Simulation summary

According to revPBE, barite-type barium chromate(VI) has an average volume per atom of 17 Å^3/atom. Measurements on BaCrO4 (Pnma) find a volume of 15.38 Å³/atom (diffraction). At the vdW-DF2 level, ScAu2 in I4/mmm shows an average volume per atom of 21 Å^3/atom. At the DFT-PBEsol level, orthorhombic lithium metagermanate (Li2GeO3) in Cmc21, no. 36 shows a high-frequency relative permittivity of 3.07. According to optB86b-vdW, β-iron monoboride has an average volume per atom of 8 Å^3/atom. In the lab, it shows a volume of 8.23 Å³/atom (300 K, diffraction). At the B3LYP level, D022 niobium trialuminide shows a unit-cell parameter a of 3.853 angstrom and a unit-cell parameter c of 8.673 angstrom. Experiment gives it a = 3.841, c = 8.609 Å (D0_22). According to MS2, LaB6 in Pm-3m has an enthalpy of formation of -0.6 eV per atom. Experimentally, LaB6 (Pm-3m) has a formation enthalpy of -400 kJ/mol (cubic hexaboride). At the vdW-DF-cx level, rock-salt SrS in Fm-3m (remark: without LO-TO splitting) shows a highest Γ-point phonon frequency of 189 cm^-1. As measured, it has a zone-centre TO phonon of 194 cm⁻¹ (NaCl type). According to DFT-PBEsol, Heusler Co2FeGe in Fm-3m, no. 225 has an average volume per atom of 11 Å^3/atom. At the revPBE+D3 level, hexagonal Pt2B in P63/mmc, no. 194 shows a unit-cell parameter a of 2.884 angstrom and a unit-cell parameter c of 10.312 angstrom. According to B3LYP, half-Heusler HfCoSb has a K0 of 141 GPa. At the LAK level, orthorhombic RbY(TeO3)2 in Pnma, no. 62 (structure from r2SCAN relaxation) shows a calculated smallest direct gap of 3.57 eV. At the optB86b-vdW level, C15 LuFe2 in Fd-3m, no. 227 shows a unit-cell parameter a of 7.059 angstrom. Experiment gives it a = 7.215 Å (MgCu2 type). At the r2SCANh level, orthorhombic perovskite terbium orthoferrite (remark: in its own antiferromagnetic order; 4f moments left out) shows a magnetic moment per atom of 0.0 μB/atom. According to r2SCAN+D4, with PBEsol+U's ε∞, cubic potassium trifluorocobaltate(II) has a low-frequency dielectric constant of 7. In experiments on it, the static permittivity is 7.04 (capacitance at 100 kHz). According to HSEsol, trigonal palladium thiophosphate (Pd3P2S8) in P-3m1, no. 164 has an enthalpy of formation of -0.4 eV per atom. According to vdW-DF-cx, 3C-carborundum in F-43m, no. 216 has an elastic stiffness c33 of 385 GPa, an elastic stiffness c44 of 242 GPa and an elastic stiffness c66 of 242 GPa. Experiment gives SiC (F-43m) a C44 of 256 GPa (cubic). According to optB88-vdW, A15 V3Ge in Pm-3n, no. 223 has a spin magnetic moment of V of 0.00 Bohr magnetons. According to optB86b-vdW, chalcopyrite copper gallium ditelluride in I-42d, no. 122 has an elastic stiffness c33 of 71.1 GPa, an elastic stiffness c44 of 32.6 GPa and an elastic stiffness c66 of 33.4 GPa. At the LC-ωPBE level, orthorhombic Cs2Cd3Te4 in Ibam, no. 72 (after r2SCAN+rVV10 structural relaxation) shows a calculated bandgap of 6.9 eV. Experimentally, it has a band gap of 2.45 eV (single crystal, direct, undoped). At the revPBE+D3 level, tetragonal calcium wolframate (CaWO4) in I41/a, no. 88 (remark: without LO-TO splitting) shows a highest Γ-point phonon frequency of 899 cm^-1. In experiments on it, the highest zone-centre phonon is 912 cm⁻¹ (scheelite, quoted from earlier observation). At the r2SCAN+D4 level, half-Heusler titanium cobalt antimonide in F-43m, no. 216 shows a longitudinal velocity of sound of 5.98 km/s, a shear wave velocity of 3.37 km/s and a θD of 437 K. As measured, it has a longitudinal speed of sound of 5.691 km/s (half-Heusler, ceramic), a transverse speed of sound of 3.23 km/s (half-Heusler, ceramic) and a Debye temperature of 416 K (polycrystal, from elastic constants, from speeds of sound). At the BLYP level, orthorhombic lithium caesium sulphate (CsLiSO4) in Pnma, no. 62 shows an average volume per atom of 18 Å^3/atom. Measurements on CsLiSO4 (Pnma) find a volume of 16.25 Å³/atom (diffraction). According to rVV10, monoclinic lithium azide (LiN3) in C2/m, no. 12 has an average volume per atom of 11 Å^3/atom. According to optB86b-vdW, orthorhombic calcium tantalum oxynitride (CaTaO2N) in Pmc21, no. 26 has a calculated bandgap of 1.6 eV. In the lab, CaTaO2N (orthorhombic perovskite, Pnma) shows a band gap of 2.4 eV (powder, diffuse reflectance). According to BLYP, sillenite-type Bi12GeO20 has a unit-cell parameter a of 10.550 angstrom. Measurements on it find a = 10.146 Å (body-centred cubic). According to BLYP, tetragonal bismuth copper selenium oxide (BiCuOSe) in P4/nmm, no. 129 has an enthalpy of formation of -0.6 eV per atom. According to DFT (r2SCAN), delta-titanium(II) hydride has an average volume per atom of 7 Å^3/atom. Measurements on TiH2 (Fm-3m) find a volume of 7.25 Å³/atom (diffraction). According to evGW0, monoclinic CsSbSe2 in P21/c, no. 14 (after r2SCAN+rVV10 structural relaxation) has a calculated bandgap of 2.5 eV. At the AM05 level, rhombohedral indium trihydroxide (In(OH)3) in R-3, no. 148 shows a unit-cell parameter a of 11.261 angstrom and a unit-cell parameter c of 6.836 angstrom. At the AM05 level, orthorhombic TmAu3 in Pmmn, no. 59 shows an average volume per atom of 19 Å^3/atom. Experimentally, TmAu3 (Pmmn) has a volume of 18.83 Å³/atom (diffraction). At the LAK level, monoclinic aluminium triiodide (AlI3) in P21/c, no. 14 shows a calculated bandgap of 3.5 eV. According to PBE0, chalcopyrite copper indium disulfide in I-42d, no. 122 (remark: without LO-TO splitting) has a highest Γ-point phonon frequency of 330 cm^-1. Measurements on it find a highest zone-centre phonon of 328 cm⁻¹ (infrared spectroscopy).